Computed values

compound, symmetry, method, remark, net moment [μB per atom], observed
lanthanum hafnium titanium oxide La₂HfTiO₆, "P2₁/c, no. 14", r2SCAN, -, 0.00, -
yttrium protactinium boride YPaB₈, "Cmmm, no. 65", r2SCAN, -, 0.00, -
GaV4Se8, R3m, PBE, -, 0.08, "saturation moment per atom = 0.06538 μB (rhombohedral distorted lacunar spinel, 1.8 K, SQUID magnetometry)"
rubidium cobalt oxide RbCoO₂, "Pbca, no. 61", r2SCAN+U, -, 0.00, -
cobalt hydride Co₂H, "P3̄m1, no. 164", r2SCAN, -, 1.12, -
potassium platinum chloride K₂PtCl₄, "P4/mmm, no. 123", PBE, -, 0.00, -
Sc5Fe2Sb, I4/mcm, PBE, -, 0.00, -
Li3Ag2FeCl8, P-3m1, r2SCAN+U, -, 0.00, -
Lu-Cd-Al compound LuCd₂Al, "Fm3̄m, no. 225", r2SCAN, -, 0.00, -
Fe-Co-Ir compound Fe₁₁Co₃Ir₂, "P4/mmm, no. 123", r2SCAN, -, 2.39, -
La-Mg-Zn compound La₂MgZn₂, "Cmmm, no. 65", r2SCAN, -, 0.21, -
lithium manganese titanium bromide LiMnTiBr₆, "P1̄, no. 2", r2SCAN+U+rVV10, the magnetic order is undecided, 0.67, -
PdGeS, "Pmn2₁, no. 31", r2SCAN+rVV10, -, 0.00, -
PbB₂O₃F₂, "P31m, no. 157", HSE06, -, 0.00, -
Ta₂Co₅B₂P, "P4/mbm, no. 127", r2SCAN, -, 0.59, -
Ba₄P₂O, "Cmce, no. 64", r2SCAN+rVV10, -, 0.00, -
Rb2CoPdCl6, P4/mmm, r2SCAN+U+rVV10, -, 0.00, -
CsCl-type RhZn, -, r2SCAN, -, 0.00, -
europium boride EuB₆, "Pm3̄m, no. 221", PBE, -, 0.00, saturation moment per atom = 1 μB (cubic hexaboride)
ThSnOS₂, "P4/nmm, no. 129", r2SCAN+rVV10, -, 0.00, -
thallium copper sulfide TlCu₄S₃, "P4/mmm, no. 123", HSEsol, -, 0.00, -
K-Li-Ac-Bi compound KLi₂AcBi₂, "P3̄m1, no. 164", r2SCAN, -, 0.00, -
cerium yttrium scandium oxide CeYSc₂O₆, "P2₁/m, no. 11", r2SCAN+U, the magnetic order is undecided, 0.00, -
lithium bismuth cobalt oxide LiBi₄CoO₈, "P1̄, no. 2", r2SCAN+U, -, 0.00, -
LaBiOSe₂, "P2₁/m, no. 11", r2SCAN+D4, -, 0.00, -
V₃ClF₅, "Cmmm, no. 65", r2SCAN, -, 0.00, -
calcium platinum phosphide Ca₄PtP₂, "R3̄m, no. 166", HSE06, -, 0.00, -
zinc aluminum zirconium nitride ZnAl₃ZrN₅, "R3m, no. 160", r2SCAN, -, 0.00, -
Dy2CoRuO6, P21/c, r2SCAN, 4f moments left out, 0.00, -
rubidium cobalt chloride Rb₂CoCl₄, "Pnma, no. 62", r2SCAN+U+rVV10, -, 0.00, -
double perovskite Ca₂CoTeO₆, -, r2SCAN, -, 0.00, -
HgCd(CN)₄, "P4̄3m, no. 215", r2SCAN, -, 0.00, -